Simulation summary

## MgCd2WN4 [No. 121], cell parameters taken from MgZn2WN4
GW (G0W0@r²SCAN) results
calculated Eg^dir: 3.893 eV

## TiNb2Mo3 [No. 35], under biaxial strain of +1.2% in the (100) plane
MACE-MPA-0 (machine-learned potential) results
average volume per atom: 17.0 Å³/atom

## dicalcium germanate (Ca2GeO4) [No. 40]
r²SCAN results
electron effective mass m*: 0.44 m_e

## Zn6S5O [No. 6]
HSE results
calculated bandgap: 2.14 eV

## TaNb3AsBi3 [No. 25]
HISS results
electronic DOS in a window of about ±0.2 eV centered on the Fermi energy: 0.182 states/eV per atom

## KBeN [No. 64]
r²SCAN results
ΔEf: -0.65 eV atom⁻¹

## Pb7ZnTe8 [Pmmm]
PET-OMAD-S (machine-learned potential) results
ΔEf: -0.32 eV atom⁻¹

## MgGa3O [No. 221]
TM results
ΔEf: -0.21 eV atom⁻¹

## AlSiP [No. 156]
PBEsol on HSE06 bands+SOC results
300 K electron mobility parallel to the basal plane: 514.8 cm²/(V s)
c-axis electron mobility μn (300 K): 581.2 cm²/(V s)
electron mobility along the stress direction at 300 K: 581.2 cm²/(V s)
μn (⊥ stress, avg., 300 K): 514.8 cm²/(V s)
hole mobility μh at 300 K (averaged over directions): 137.9 cm²/(V s)
μh,ab (300 K): 195.5 cm²/(V s)

## HfV2S4Se2 [P-3m1]
HSE06+D3(BJ) results
remark: doubtful
calculated bandgap: 0.35 eV

## Sn5GeSi3C3 [No. 8], under biaxial strain of -1% in the (010) plane
GGA-PBEsol results
calculated bandgap: 0.00 eV

## Ga6P2AsSb3 [No. 156], +2.4% uniaxial strain parallel to [0001]
GGA-PBEsol results
lowest zone-center optical phonon frequency (negative if imaginary): 32.60 cm^-1

## ordered CaS0.5Se0.5 [No. 166], +1.5% uniaxial strain parallel to [0001]
GGA-PBEsol results
average volume per atom: 23.9 Å³/atom

## CsMgAuS2 [No. 67]
r²SCAN results
remark: doubtful
hole effective mass (harmonic mean over directions): 0.510 m_e

## HfZrTi2Ge2Si6 [No. 5]
GGA-PBEsol results
electronic DOS in a window of about ±0.4 eV centered on the Fermi energy: 0.349 states/eV per atom
Voigt–Reuss–Hill shear modulus: 106.0 GPa
modulus of elasticity (Hill average): 254.2 GPa
maximum zone-centre phonon frequency ω_max of the modelled cell: 394.1 cm^-1
ΔE_mix vs. C2 HfTiGeSi3 and C2 ZrTiGeSi3: 0.059 meV atom⁻¹
Poisson's ratio from the Hill-averaged bulk and shear moduli: 0.199

## RbAgZnO2 [I4mm]
HSE results
calculated density: 5.002 g/cm3
mean NN distance: 2.101 Å
lattice parameter a: 3.558 Å
c-axis lattice parameter: 15.25 Å
average Ag-site bond length (5 nearest neighbors): 2.631 Å

## TaCu2Al [No. 123]
r²SCAN results
remark: doubtful
electronic DOS in a window of about ±0.2 eV centered on the Fermi energy: 0.432 states/eV per atom
average electron speed at the Fermi level: 6.535 10⁵ m/s

## Pb3Sn2Se4Te [No. 160], +4.5% shear, axes [0001] and [1-100]
HISS results
calculated Eg^dir: 0.580 eV

## stannic sulfide (SnS2) [No. 122]
GGA-PBEsol results
calculated bandgap: 1.74 eV
experiment: SnS2 (P-3m1): band gap 2.31 eV

## NaMgTlF4 [No. 107]
GGA-PBEsol results
remark: without LO-TO splitting
highest-frequency Γ mode without LO–TO splitting: 501 cm^-1

## AgCuHgGeSe4 [No. 82], under biaxial strain of +0.5% in the (100) plane
r²SCAN results
average volume per atom: 24.9 Å³/atom

## Ta2ZrSi3C6 [No. 156]
MACE-MPA-0 (machine-learned potential) results
remark: doubtful: the cell is unstable against strain in DFT
Voigt–Reuss–Hill shear modulus: 44.31 GPa
modulus of elasticity (Hill average): 122.1 GPa
elastic stiffness c11: 268.6 GPa
elastic stiffness c12: 111.1 GPa
elastic stiffness c13: 108.7 GPa
elastic stiffness c33: 311.5 GPa

## CaPtIn5 [No. 123]
r²SCAN results
average volume per atom: 23.7 Å³/atom

## Ba3Cd2Sb4 [C2/m]
LDA+U results
average volume per atom: 32.7 Å³/atom
experiment: volume 34.31 Å³/atom (120 K, diffraction)

## ordered InAs0.4Sb0.6 [No. 160]
GGA-PBEsol results
bulk modulus B0: 47 GPa

## C7Ge4Si [No. 156]
DFT-LDA results
ΔEf: 0.85 eV atom⁻¹

## WVSiN [No. 25]
AM05 results
electronic DOS in a window of about ±0.2 eV centered on the Fermi energy: 0.560 states/eV per atom
average electron speed at the Fermi level: 2.744 10⁵ m/s

## In3Pt2 [No. 12]
PET-OMat-S (machine-learned potential) results
maximum zone-centre phonon frequency ω_max of the modelled cell: 169.6 cm^-1

## PoGa2S4 [No. 87], under biaxial strain of +3.6% in the (001) plane
vdW-DF-cx results
strain energy per atom: 7.262 meV atom⁻¹
mean in-plane normal stress in the tension-positive convention: 1.408 GPa

## TaPd5 [No. 65]
HSE12s+SOC results
electronic DOS in a window of about ±0.2 eV centered on the Fermi energy: 0.369 states/eV per atom

## InAl3P2As2 [Cm]
GGA-PBEsol results
average Al-site bond length (4 nearest neighbors): 2.423 Å

## iron thiochromite (FeCr2S4) [No. 12], under biaxial strain of -0.8% in the (001) plane
optB88-vdW results
electronic DOS in a window of about ±0.2 eV centered on the Fermi energy: 0.721 states/eV per atom